Calculated properties

Co2Nb2SiGe in P-4m2, -2.4% uniaxial strain along [001] by hybrid DFT (HSE06) -> V/N 14.5 Å3/atom
NiB4 in R-3m, +1.6% biaxial strain in the (0001) plane by PET-OMat-S (machine-learned potential) -> V/N 7.5 Å3/atom
C6H4N2O in P2_1/c, at 2 GPa by r2SCAN+D4 -> V/N 9.2 Å3/atom; vs measured: C6H4N2O (P21/c) at ambient pressure: volume = 10.66 Å³/atom (295 K, diffraction)
Ni2ZrSb in P6_3/mmc by HSE12 -> V/N 15.6 Å3/atom
Bi2Te3O10 in C2/c, -1.5% biaxial strain in the (001) plane by DFT-PBEsol -> V/N 15.5 Å3/atom
ZnRu2W in Fm-3m by hybrid DFT (HSE06) -> V/N 13.9 Å3/atom
PdFr2F5 in P4/mmm by DFT (r2SCAN) -> V/N 23.2 Å3/atom
NpLi3S4 in C2/c by MACE-MPA-0 (machine-learned potential) -> V/N 18.9 Å3/atom
Al5InP2As4 in Cm by PET-MAD-S 1.6 (machine-learned potential) -> V/N 22.9 Å3/atom
PdPt6Au2In3 in P3m1 by MACE-MPA-0 (machine-learned potential) -> V/N 17.3 Å3/atom
Zr5Te4 in I4/m, +2% uniaxial strain along [100] by DFT-PBEsol -> V/N 24.5 Å3/atom; vs measured: unstrained Zr5Te4 (I4/m): volume = 24.74 Å³/atom (293 K, diffraction)
L11 AgSbTe2 by DFT (r2SCAN) -> V/N 28.3 Å3/atom; vs measured: AgSbTe2 (P4/mmm): volume = 27.91 Å³/atom (293 K, diffraction)
Ag2SiO3 in P212121, +0.75% biaxial strain in the (001) plane by DFT-PBEsol -> V/N 13.2 Å3/atom; vs measured: unstrained Ag2SiO3 (P212121): volume = 13.35 Å³/atom (diffraction)
LaCuAg3Si2 in Amm2, +1.5% biaxial strain in the (001) plane by DFT (r2SCAN) -> V/N 18.4 Å3/atom
Al2RhNi in Imm2 by DFT-PBEsol -> V/N 13.1 Å3/atom
AlRu5Mo4 in P4/mmm by DFT-PBEsol -> V/N 14.1 Å3/atom
BiNiNO in P4/nmm by DFT-PBEsol -> V/N 13.1 Å3/atom
Ag2ScCaGe2 in P-3m1 by DFT (r2SCAN) -> V/N 20.6 Å3/atom
orthorhombic NiBiO3 by DFT-PBEsol -> V/N 11.0 Å3/atom
ZnCdCs2F6 in I4/mmm by DFT (r2SCAN) -> V/N 16.4 Å3/atom
Nb2CoLaO7Br in P4/mmm, +1.5% biaxial strain in the (001) plane by DFT-PBEsol -> V/N 14.9 Å3/atom
In3Se2S in P3m1 by MACE-MPA-0+D3(BJ) (machine-learned potential) -> V/N 29.2 Å3/atom
InAl7P2As6 in Pm by DFT (r2SCAN) -> V/N 22.9 Å3/atom
Cu3Ti2 in P4/nmm, +1.2% biaxial strain in the (001) plane by MACE-MPA-0 (machine-learned potential) -> V/N 14.0 Å3/atom; vs measured: unstrained Cu3Ti2 (P4/nmm): volume = 13.67 Å³/atom (diffraction)
NiPd2Mn in P4/mmm by DFT-PBEsol (remark: not the ground state) -> V/N 13.4 Å3/atom
HfZrSe2Te2 in P2/m by rev-vdW-DF2 -> V/N 28.4 Å3/atom
RbPtF6 in R-3m by DFT (r2SCAN) -> V/N 16.0 Å3/atom
SrGe2Se3 in Immm by hybrid DFT (HSE06) -> V/N 25.3 Å3/atom
Ni5Al in Pmmn by MACE-MPA-0 (machine-learned potential) -> V/N 11.2 Å3/atom
IrMnHfGe in F-43m by vdW-DF3-opt1 -> V/N 14.5 Å3/atom
Fe9Ge in C2/m, +1.6% uniaxial strain along [001] by MACE-MPA-0 (machine-learned potential) -> V/N 12.1 Å3/atom
Cd3HgSSe3 in P3m1 by WC -> V/N 27.5 Å3/atom